DFT results

MgHfNi₂Bi₂ (space group I4̄2d), (110) slab, film 4.4 angstroms in thickness
functional: DFT-r2SCAN
theoretical band gap: 0.29 eV

TaRuCu₂ (space group I4/mmm), (100) slab, film 7.3 angstroms in thickness
functional: r²SCAN+SOC
theoretical band gap: 0.00 eV

Ruddlesden–Popper potassium tetrafluoronickelate, (001) slab, film 6.5 angstroms in thickness
functional: sX-LDA
remark: not the ground state
theoretical band gap: 7.04 eV

TiPd2In (space group Fm-3m), (110) surface, 9.0 Å film
functional: HISS+SOC
theoretical band gap: 0.00 eV

Sr₂ZnPBi (space group P2₁/m), (010) slab, film 8.9 angstroms in thickness
functional: PBEsol+D3(BJ)
theoretical band gap: 0.76 eV

W2AlInO8 (space group P-3m1)
functional: DFT-HSE06
theoretical band gap: 4.33 eV

TiIrGe (space group P6̄2m)
functional: DFT-r2SCAN
theoretical band gap: 0.00 eV
measured: TiIrGe (Pnma): band gap 0 eV (a metal, no gap)

Hf3CuC (space group Cmcm)
functional: HSE12
theoretical band gap: 0.00 eV

melilite-type Be₂Y₂SiO₇, (100) slab, film 3.6 angstroms in thickness
functional: HISS
theoretical band gap: 6.00 eV

Al₆Sb₅As (space group P6̄2m)
functional: DFT-HSE06
theoretical band gap: 0.00 eV

Sn₂GeS₂Se₄ (space group C2/m), two-dimensional (2D) nanosheet, layer count 1
functional: HSE06+D3
remark: doubtful: differences from other cells or methods may come from unequal k-meshes, smearings or other settings
theoretical band gap: 1.27 eV

HfPt₂S₆ (space group R3̄)
functional: evGW0@r²SCAN
theoretical band gap: 2.37 eV